Q: What does a learned potential (on structures that it relaxed and DFT didn't) give for Ca3Al2Si3O12 in No. 230 (ion: O, by: vacancy, directions: 1)?
A: The activation energy for oxygen migration by the vacancy mechanism along the most favourable path, from a machine-learned interatomic potential is 1.42 eV.

Task: estimate the r2SCAN+rVV10 result for MgZn2Te2Se in No. 156.
Answer: volume 27.5 Å³ per atom

Task: estimate the PBEsol result for Zr2Ni2Cu5 in C2/m.
Answer: mean formation energy of a set of vacancies 1.65 eV

Q: What does r2SCAN give for Cs4ZnSe3 in No. 11?
A: The shear modulus is 6 GPa and the Young's modulus is 16 GPa.

Task: estimate the r2SCAN result for Rb3V5O14 in No. 157.
Answer: mass density 3.50 g cm⁻³, energy relative to competing phases -15 meV/atom and cohesive energy 5.52 eV per atom

Task: estimate the r2SCAN result for AgPS in No. 62.
Answer: mass density 4.55 g cm⁻³, energy relative to competing phases 35 meV/atom and cohesive energy 3.23 eV per atom

Q: What does HSE06 give for Li11InMo6O24 in No. 1?
A: The magnetic moment is 0.00 Bohr magnetons per atom.

Q: What does r2SCAN+rVV10 give for In2Se3 in No. 12 (no spin)?
A: The mass density is 5.72 g cm⁻³, the cohesive energy is 3.31 eV per atom and the N(EF) is 0.171 per eV per atom.
In the lab, In2Se3 (hexagonal) shows a density of 5.8 g/cm³ (298 K). In the lab, In2Se3 (phase not stated) shows a cohesive energy of 3.05 eV per atom (heats of formation).

Q: What does r2SCAN give for the V_La^0 defect in Ba3LaH9 in No. 156 (La-rich)?
A: The defect formation enthalpy ΔHf is 5.41 eV.

Task: estimate the r2SCAN result for D03 TaW3.
Answer: magnetic moment 0.00 Bohr magnetons per atom

Task: estimate the HSE06+D3 result for PdSeO3 in P21/m.
Answer: calculated bandgap energy 3.08 eV
Experiment gives PdSeO3 (P21/m) an optical gap of 2.71 eV (nanostructure, 2 layers, UV-vis absorption).

Q: What does r2SCAN give for CdGaON in No. 164?
A: The r2SCAN electronic dielectric constant is 7.67.

Task: estimate the r2SCAN result for Ca2HfO4 in No. 61.
Answer: formation energy from the elements -3.49 eV per atom

Task: estimate the r2SCAN result for Al3VO6 in No. 33.
Answer: volume 9.5 Å³ per atom

Q: What does r2SCAN+rVV10 give for Cs2K2Mg3F10 in No. 139?
A: The volume is 14.7 Å³ per atom.

Q: What does r2SCAN+rVV10 give for ScZr3Si4Te4 in No. 99?
A: The volume is 22.3 Å³ per atom.

Q: What does r2SCAN+D4 give for GaSiTe in No. 166?
A: The mass density is 4.67 g cm⁻³ and the energy relative to competing phases is 26 meV/atom.

Q: What does r2SCAN give for the (10-14) surface of Ag16HfTa14MoO48 in No. 146?
A: The surface energy γ is 1.21 J/m2.

Task: estimate the rev-vdW-DF2 result for InAsSe3 in No. 36.
Answer: calculated bandgap energy 0.64 eV

Task: estimate the r2SCAN result for Ti3TaAl8 in Imm2.
Answer: r.m.s. velocity on the Fermi surface 4.15 10⁵ m/s, ħω_p,a 3.74 eV, plasma frequency along the b axis 3.44 eV and ωp (E ∥ c) 2.90 eV

Task: estimate the r2SCAN+rVV10 result for the V_Sb^0 defect in BaSb2Te4 in No. 62 (Sb-rich).
Answer: defect formation enthalpy ΔHf 1.17 eV

Q: What does r2SCAN+rVV10 give for Ag2InGaSe2S2 in No. 5?
A: The mass density is 5.33 g cm⁻³, the energy relative to competing phases is 16 meV/atom and the cohesive energy is 3.49 eV per atom.

Q: What does r2SCAN give for layered α-LiAlO2?
A: The volume is 8.0 Å³ per atom.
Measurements on LiAlO2 (P41212) find a volume of 10.52 Å³/atom (diffraction).

Task: estimate the r2SCAN+rVV10 result for MgAl2Te4 in No. 33.
Answer: shear modulus 16 GPa and Young's modulus 40 GPa